{"compound": "Fe1 Rb1 Se2", "space_group": "I-42d", "method": "r2SCAN+rVV10", "effective mass of electrons [m_0]": 2.16}
{"compound": "N21 Si17", "space_group": "C2/m", "method": "r²SCAN", "formation energy per atom [eV per atom]": -1.19}
{"compound": "Br1 Ge1 I1", "space_group": "Pmmn", "method": "rev-vdW-DF2", "energy relative to competing phases [meV/atom]": 39}
{"compound": "Bi1 F6 O1 Ta1", "space_group": "Cmme", "method": "HSE06, on the structure from r2SCAN, of the electrons alone, at long wavelengths", "birefringence Δn calculated with HSE06": 0.291, "HSE06 refractive index": 1.680}
{"compound": "cubic YOF", "space_group": "F-43m", "experiment": "YOF (R-3m): volume = 13.10 Å³/atom (diffraction)", "method": "r²SCAN", "V/N [Å³ per atom]": 13.0}
{"compound": "B2 Mn1 Sc1", "space_group": "Pnma", "method": "r²SCAN", "B_0 [GPa]": 151}
{"compound": "Ir5 Y1", "space_group": "P6/mmm", "method": "r²SCAN", "magnetic moment [μ_B/atom]": 0.00}
{"compound": "Ag1 Cl3 S3 Zr2", "space_group": "P31m", "method": "r2SCAN+rVV10", "crystallographic density D_x [g/cm³]": 3.68, "energy relative to competing phases [meV/atom]": 25, "atomization energy per atom [eV per atom]": 4.79}
{"compound": "Ca1 I3 Rb1", "space_group": "Pnma", "method": "r²SCAN", "crystallographic density D_x [g/cm³]": 3.84, "energy relative to competing phases [meV/atom]": 10, "atomization energy per atom [eV per atom]": 3.14}
{"compound": "Ca1 Cu4 P2", "space_group": "P4₂/mnm", "method": "PBEsol, quasi-harmonic to first order", "linear thermal expansivity α averaged from 300 K to 1000 K using the PBEsol functional [10⁻⁶/K]": 16.4, "average linear thermal expansion coefficient at room temperature (PBEsol) [10⁻⁶/K]": 15.5, "average Grüneisen parameter at room temperature (PBEsol)": 1.99, "PBEsol thermal pressure coefficient at room temperature [MPa/K]": 5.52}
{"compound": "C1 Tc3 U1", "space_group": "Pm-3m", "method": "PBEsol", "computed band-gap energy [eV]": 0.00}
{"compound": "Pt1 Re1 Rh1", "space_group": "I4mm", "method": "r²SCAN", "V/N [Å³ per atom]": 14.5}
{"compound": "O6 Te1 W1", "space_group": "R-3", "system": "temperature: 300", "method": "Boltzmann equation in PET-MAD, on a structure that the potential relaxed and DFT didn't", "off-diagonal share of the lattice thermal conductivity at room temperature in an MLIP-based BTE calculation [%]": 1, "fraction of the scattering of heat-carrying phonons arising from four-phonon (4ph) processes at room temperature in a Boltzmann transport calculation with a machine learning interatomic potential (MLIP) [%]": 4, "cutoff MFP giving half of the total lattice thermal conductivity at room temperature by the BTE with a machine-learned force field [nm]": 39.4}
{"compound": "Pt2 Se6 Zr1", "space_group": "P-3m1", "method": "r2SCAN+rVV10", "crystallographic density D_x [g/cm³]": 7.42, "energy relative to competing phases [meV/atom]": 13, "atomization energy per atom [eV per atom]": 4.63}
{"compound": "F1 Nb1 O2", "space_group": "Cc", "method": "r2SCAN+rVV10", "formation energy per atom [eV per atom]": -2.98}
{"compound": "Bi2 O4 Sr1", "space_group": "R-3m", "method": "r2SCAN+rVV10", "remark": "without LO-TO splitting", "maximum zone-center phonon frequency (no LO-TO splitting) [cm^-1]": 696}
{"compound": "Pt2 Se3 Tl1", "space_group": "P-3m1", "method": "r2SCAN, of the electrons alone", "refractive index anisotropy (Δn)": 0.011, "refractive index n": 4.468}
{"compound": "Sr3CdZn5O9", "space_group": "Cc", "method": "r²SCAN", "remark": "without LO-TO splitting", "maximum zone-center phonon frequency (no LO-TO splitting) [cm^-1]": 574}
{"compound": "Cd1 Na2 S2", "space_group": "P-3m1", "method": "r²SCAN", "magnetic moment [μ_B/atom]": 0.00}
{"compound": "K1 Nb1 S2", "space_group": "P6₃/mmc", "system": "carriers: electrons", "method": "a calculation of masses (PBEsol's bands fitted to HSE06's, without spin-orbit coupling)", "minimum eigenvalue of the electron effective mass tensor at the HSE06 level [m_0]": 0.60, "largest principal electron effective mass (HSE06) [m_0]": 0.75, "m*_DOS,e (HSE06) [m_0]": 3.48, "assured electron DOS mass m_de calculated with the HSE06 hybrid functional [m_0]": 1.67, "n-type Fermi surface complexity factor N_v*K* from HSE06": 12.6, "assured electron complexity factor (HSE06)": 7.2}
{"compound": "Pb3 Se2 Te1", "space_group": "P-3m1", "method": "r2SCAN+rVV10", "total (electronic + ionic) dielectric constant": 228.1}
{"compound": "LiAlSiS4", "space_group": "I-4", "method": "r²SCAN", "magnetic moment [μ_B/atom]": 0.00}
{"compound": "KNaLuF5", "space_group": "C2221", "method": "r2SCAN+rVV10", "formation energy per atom [eV per atom]": -3.73}
{"compound": "TiCu2P2", "space_group": "P-3m1", "method": "r²SCAN", "electrical resistivity due to phonon scattering at room temperature in the direction of highest conductivity, calculated with r²SCAN [μΩ·cm]": 20.71, "ρ_max/ρ_min over crystal directions in r2SCAN": 1.9, "ρ_ph(77 K) from Ziman's formula with r2SCAN [μΩ·cm]": 3.39, "phonon-limited temperature coefficient of resistivity α (r2SCAN, 300 K) [% per K]": 0.39, "r2SCAN Drude scattering time τ at room temperature [fs]": 26.4, "unscreened plasma frequency ω_p from the r²SCAN functional [eV]": 2.47}
{"compound": "Nb1 S4 Tl3", "space_group": "I-43m", "method": "r²SCAN", "electron DOS mass [m_0]": 6.64, "effective electron mass m_n* in the direction of lowest mass [m_0]": 1.92, "effective electron mass m_n* in the direction of largest mass [m_0]": 1.92, "vertical energy gap from the conduction band edge to the next band up [eV]": 0.10, "valence-band DOS effective mass [m_0]": 3.69, "hole effective mass in the lightest direction [m_0]": 1.00}
{"compound": "C3 N4", "space_group": "P-6m2", "method": "r2SCAN+rVV10 with independent particles and HSE06's gap, at long wavelengths", "zero-frequency birefringence at the independent-particle level": 0.690, "long-wavelength refractive index (IPA)": 2.03}
{"compound": "C1 Pb1 Ti2", "space_group": "P6₃/mmc", "method": "r²SCAN", "electron-phonon resistivity at 300 K [μΩ·cm]": 19.6}
{"compound": "Ga1 Nb2 Ti1", "space_group": "P4₂/mmc", "method": "r²SCAN", "magnetic moment [μ_B/atom]": 0.00}
{"compound": "Ca1 F8 Na2 Zr1", "space_group": "I-4", "method": "r²SCAN", "formation energy per atom [eV per atom]": -3.77}
{"compound": "B1 K1 O2", "space_group": "R-3c", "experiment": "formation enthalpy = -981.6 kJ/mol, or -2.543 eV/atom (298.15 K)", "method": "r²SCAN", "formation energy per atom [eV per atom]": -2.47}
{"compound": "Ag3 As1 S3", "space_group": "R3c", "experiment": "band gap = 1.85 eV (proustite, powder, diffuse reflectance spectroscopy)", "method": "HSE06", "computed band-gap energy [eV]": 1.77}
{"compound": "Cd2 Cl1 P3", "space_group": "C2/c", "method": "r2SCAN+rVV10", "maximum n⁷p²/(ρv) for Brillouin scattering [10⁻⁹ m² s/kg]": 1030.4, "orientation-averaged dn/dp [10⁻³ per GPa]": 13.28, "maximum stress-optic constant C [per TPa]": 29.9, "largest longitudinal-mode acousto-optic figure of merit [10⁻¹⁵ s³/kg]": 21.21}